According to PBEsol, a neutral strontium self-interstitial in SrZn13 (space group Fm-3c) (28 atoms/cell) has a largest host-atom relaxation distance of 1.664 Å.
According to PET-OMAD-S (machine-learned potential), a neutral selenium vacancy defect (next to 3 Nb) in NbWSe4 (space group P-6m2) (24-atom cell, μ_i = μ_i(pure element)) (remark: doubtful: it includes the strain energy of another functional's geometry) has an energy of formation of 2.64 eV.
According to MACE-MPA-0 (machine-learned potential), MgZnS2 (space group P-4m2) has a cell volume per atom of 21.7 Å³ per atom.
At the PBE level, the (100) face of GeSiO4 (space group P-421m) (6.5 Å thick) shows a CBM depth below vacuum of 5.32 eV.
Experiment gives MgAg (Pm-3m) a = 3.305 Å (CsCl type (B2)) and a density of 6.033 g/cm³ (beta', single crystal, 300 K). At the PBEsol level, B2 MgAg shows a cell length a of 3.282 Å, a density of 6.210 g/cm³, a mean nearest-neighbour distance of 2.842 Å and an average bond length from Ag to its 8 closest atoms of 2.842 Å.
According to PBEsol, Cd5S2SeTe2 (space group R3m) has an E_form of -0.47 eV atom⁻¹.
At the PBE level, Sc3CuS3Te2 (space group P-62m) shows an E_form of -1.03 eV atom⁻¹.
According to r2SCAN, HT-lithium cobalt oxide has a calculated direct band gap of 1.853 eV.
According to r2SCAN, a nickel substitutional on rhodium in C16 Zr2Rh (1/8 substitution) has a substitution energy E_sub of 0.80 eV.
At the PBEsol level, ZnSiAsBi (space group R3m) shows a density of states within about 0.4 eV of the Fermi energy of 0.080 states/eV per atom.
Experiment gives bulk ZrTiO4 (alloy, Pbcn) a band gap of 3.65 eV (diffuse reflectance at room temperature). At the PBE level, the (100) face of zirconium titanate (ZrTiO4) (space group Pmn21) (7.9 Å thick) shows a calculated direct band gap of 3.793 eV.
Experiment gives AuSn2 (ε, orthorhombic, Pbca) a density of 10.07 g/cm³. At the LDA level, AuSn2 (space group Fm-3m) shows a cell length a of 6.627 Å, a density of 9.915 g/cm³, a mean nearest-neighbour distance of 2.869 Å and a minimum interatomic distance of 2.869 Å.
At the PBE+D3(BJ) level, an iodine substitutional on selenium (site 2 of 2) in Pd2Te2SeS (space group P3m1) (1/6 substitution) shows a density of states within about 0.4 eV of the Fermi energy of 0.483 states/eV per atom.
According to LDA, a neutral phosphorus vacancy defect (next to 1 Al and 3 Ga) in Ga3Al3P2As4 (space group P3m1) (36 atoms/cell) (remark: doubtful) has a total spin magnetic moment of the cell of 0.424 Bohr magnetons and a highest spin moment of any atom of 0.083 Bohr magnetons.
At the PBEsol level, the (110) surface of LiPdAgIn (space group F-43m) (6.8 Å film) shows a mean nearest-neighbour distance of 2.703 Å, a distance between the top and bottom atomic planes of the slab of 4.988 Å and a minimum interatomic distance of 2.674 Å.
Experiment gives SrO (Fm-3m) an electron affinity of 1 eV. According to PBEsol, the (110) face of NaCl-type strontium oxide (9.0 Å thick) has a CBM depth below vacuum of 1.36 eV.
At the LAK level, a phosphorus substitutional on sulfur (3-fold site) in a sheet of bismuth sulfide (Bi2S3) (x_P = 16.7%) (remark: doubtful) shows a workfunction of 6.63 eV.
At the PBEsol level, the (110) face of WAlAs (space group I4mm) (4.6 Å thick) shows a density of states within about 0.2 eV of the Fermi energy of 0.893 states/eV per atom.
According to r2SCAN, an antimony substitutional on tellurium (site 2 of 2) in Mg4S3Te (space group Pm) (1/4 substitution) (remark: doubtful) has a total spin magnetic moment of the cell of 0.333 Bohr magnetons and a highest spin moment of any atom of 0.097 Bohr magnetons.
According to PBE, an arsenic substitutional on tellurium in a sheet of molybdenum ditelluride (MoTe2) (x_As = 7.14%) has a thickness between the outermost atoms of 3.745 Å, an avg. dopant–NN distance (3 neighbors) of 2.565 Å and a relative change in area per atom of -1.236 %.
Measurements on the (110) surface of InSb (F-43m) find an ionisation energy of 4.77 eV (single crystal, (110) face, 300 K, p-type, 5e14 cm-3, photoelectric emission). At the HSE03 level, the (110) surface of zinc-blende InSb (space group F-43m) (4.6 Å film) shows an ionization potential of 5.09 eV.
According to PBEsol, the (100) face of AgCuIn4 (space group I422) (13.5 Å thick) has an E_surf of 0.69 J m-2.
According to MACE-MPA-0 (machine-learned potential), the (111) face of fluorite-type PtSn2 (7.4 Å thick) has an E_surf of 0.51 J m-2.
According to PBE, the (10-10) surface of HfZr (space group R-3m) (6.4 Å film) has an E_surf of 1.60 J m-2.